Calculated properties

According to HSEsol, SrZn2O3 (Immm) has a computed band gap of 3.0 eV.
In the lab, unstrained UCu2P2 (P-3m1) shows an ordered moment of 2 μB (for U). According to PBEsol+SOC, UCu2P2 (P-3m1) (ε_biax = +1.5% in the (10-10) plane) has a density of states within about 0.2 eV of the Fermi level of 0.967 states/eV per atom, a largest spin moment on one atom of 1.692 μB and a largest orbital moment on one atom, in size of 1.901 μB.